Crystal & Symmetry & Case & measured & Functional & Remark & E$_{vac}$ − E$_{VBM}$ [eV] \\
\hline
wurtzite MgTe (11$\bar{2}$0) surface & - & 13.7 Å thick & - & DFT-PBEsol & - & 5.91 \\
Li5Cl3Br2 & R-3m & (11-20) surface, 7.2 Å film & - & DFT-HSE06 & - & 7.29 \\
ZnHgSe$_{2}$ (11$\bar{2}$0) surface & P3m1, no. 156 & 8.3 Å thick & - & HSE03 & - & 6.07 \\
beta-GaN (110) surface & - & 9.5 Å thick & GaN (P63mc): ionisation energy 7.5 eV (p-type; sum of electron affinity and band gap) & HSE06@PBE & - & 6.67 \\
AgO (001) surface & I4$_{1}$/a, no. 88 & 11.5 Å thick & - & DFT-PBE & - & 5.79 \\
AuAlS3 & Cc & (010) surface, 22.5 Å film & - & DFT-PBE & - & 6.09 \\
3C-SiC & F-43m & (110) surface, 15.4 Å film, hydrogen-capped & - & DFT-PBEsol & - & 5.04 \\
In3AlGaAs5 (010) surface & Cm, no. 8 & 6.3 Å film & - & PBE0@PBE & - & 5.71 \\
PbS & - & sheet & - & DFT-PBE & - & 4.49 \\
Mo$_{3}$SeS$_{5}$ & - & sheet & - & DFT-PBE & doubtful & 5.98 \\
SnO & Pmn2$_{1}$, no. 31 & sheet, 3L & SnO (P4/nmm): ionisation energy 4.65 eV (film, p-type, measured in air, photoelectron spectroscopy in air) & PBE+D3(BJ) & - & 4.96 \\
Al2PAs & R3m & (11-20) surface, 3.9 Å film & - & HSE03 & - & 6.20 \\
HfSe$_{2}$ (001) surface & P2$_{1}$/c, no. 14 & 6.5 Å thick & - & DFT-PBE & - & 6.05 \\
layered α-AlLiO$_{2}$ (11$\bar{2}$0) surface & - & 7.0 Å thick & - & DFT-PBE & - & 5.60 \\
CuPt-type Ga$_{2}$AsSb (11$\bar{2}$0) surface & - & 4.2 Å thick & - & DFT-PBEsol & - & 5.03 \\
β-Sn3N4 & P63/m & (0001) surface, 5.2 Å film & Sn3N4 (Fd-3m): ionisation energy 5.9 eV (film) & DFT-HSE06 & - & 6.32 \\
Ge$_{3}$Si (100) surface & P$\bar{4}$m2, no. 115 & H-terminated 13.9 Å slab & - & DFT-PBEsol & - & 4.33 \\
In2PAs & R3m & (11-20) surface, 6.4 Å film & - & PBE+D4 & - & 5.01 \\
hexagonal-diamond Ge & P63/mmc & (11-20) surface, 8.0 Å film, hydrogen-capped & - & DFT-HSE06 & - & 5.06 \\
rock-salt PbTe & Fm-3m & (001) surface, 12.9 Å film & PbTe (Fm-3m): ionisation energy 5 eV (photoemission threshold) & DFT-PBEsol & doubtful: the k-points may have missed a band edge, or a crossing of bands & 4.65 \\
SnSi$_{3}$ (11$\bar{2}$0) surface & P3m1, no. 156 & H-terminated 8.0 Å slab & - & DFT-PBE & - & 4.71 \\
GeSi$_{2}$ (001) surface & C2/m, no. 12 & H-terminated 10.1 Å slab & - & HSE06@PBE & - & 5.27 \\
zinc-blende SiGe & F-43m & (110) surface, 9.8 Å film, hydrogen-capped & - & PBE0@PBE & - & 5.19 \\
WS$_{2}$ & P6$_{3}$/mmc, no. 194 & sheet, 3L & WS2 (R3m): ionisation energy 5.74 eV (film, 1 layer) & HSE06@PBE & - & 5.33 \\